Calculated properties

## BaO6SrTi2 (#225)
GGA-PBEsol results
volume: 12.2 A^3/atom

## LaLiNi (#189)
GGA-PBE results
volume: 20.8 A^3/atom

## AlGaP2 (#160)
DFT-LDA results
volume: 19.9 A^3/atom

## double perovskite Ba2CaO6Os
PET-OMat-S (machine-learned potential) results
volume: 15.1 A^3/atom
observed: volume 14.60 Å³/atom (diffraction)

## Ni3Au3Al2 (R3m), at 20 GPa
SevenNet-0 (machine-learned potential) results
volume: 13.0 A^3/atom

## Eu3Ga2La3O10 (#42)
MACE-MPA-0 (machine-learned potential) results
volume: 14.3 A^3/atom

## Nb2O10TaV (#6), uniaxial strain ε = +1% along [010]
GGA-PBEsol results
volume: 13.4 A^3/atom

## CdGa (#62)
r²SCAN results
volume: 21.1 A^3/atom

## CdHgSe2 (#115)
GGA-PBEsol results
volume: 28.6 A^3/atom

## BaH3Li (#221)
GGA-PBEsol results
volume: 12.2 A^3/atom

## Ge2SiC (P-4m2), -2% biaxial strain in the (100) plane
GFN1-xTB (tight binding) results
volume: 17.6 A^3/atom

## TaWC2 (P4/mmm), -1.2% biaxial strain in the (001) plane
SevenNet-l3i5 (machine-learned potential) results
volume: 10.8 A^3/atom

## HfZr3Se8 (P-4m2), at 1 GPa
GFN1-xTB (tight binding) results
volume: 23.8 A^3/atom

## Mg3O4Zn (#221)
DFT-LDA results
volume: 9.1 A^3/atom

## ZnTe (P6422)
PET-MAD-S 1.6 (machine-learned potential) results
volume: 26.0 A^3/atom
observed: ZnTe (F-43m): volume 28.08 Å³/atom (diffraction)

## O6Pb2ScTa (#38), biaxially strained by +3% in the (100) plane
GGA-PBE results
volume: 14.8 A^3/atom

## B20 MnSi, biaxially strained by -2.25% in the (001) plane
GGA-PBEsol results
volume: 10.8 A^3/atom
observed: unstrained MnSi (P213): volume 11.82 Å³/atom (diffraction)

## AlBaHSi (#156), biaxially strained by +1% in the (0001) plane
GGA-PBE results
volume: 21.4 A^3/atom

## Co2InSb (#4)
PET-MAD-S 1.6 (machine-learned potential) results
volume: 15.3 A^3/atom

## BrH (#107)
DFT-LDA results
volume: 18.9 A^3/atom
observed: BrH (Cmc21): volume 23.36 Å³/atom (diffraction)

## MoSe6W (#123), external pressure of 4 GPa
PET-OMAD-S (machine-learned potential) results
volume: 27.8 A^3/atom

## ZrWMo2N4 (P-3m1), -1.2% biaxial strain in the (0001) plane
GGA-PBE results
volume: 10.4 A^3/atom

## W2HfVS8 (Pmm2)
vdW-DF-cx results
volume: 18.3 A^3/atom

## GePt4Si3 (#4)
GGA-PBEsol results
volume: 15.2 A^3/atom

## Ir4CoCu4Al7 (Cmm2), -0.75% biaxial strain in the (100) plane
DFT-LDA results
volume: 12.7 A^3/atom

## S2Sb (#15)
optB88-vdW results
volume: 24.4 A^3/atom

## Mo2Se3Te (#164)
r2SCAN+D3(BJ) results
volume: 21.6 A^3/atom

## Hf2KLaO6 (#123)
r²SCAN results
volume: 13.7 A^3/atom

## ZnHgS2 (P-4m2), +0.75% uniaxial strain along [100]
SevenNet-0 (machine-learned potential) results
volume: 23.6 A^3/atom

## GeSiO4 (I-4)
GGA-PBE results
volume: 15.7 A^3/atom

## GeSi (#13)
GGA-PBE results
volume: 17.3 A^3/atom

## CdSnGe2O7 (C2), -0.8% biaxial strain in the (001) plane
r2SCAN+rVV10 results
volume: 12.7 A^3/atom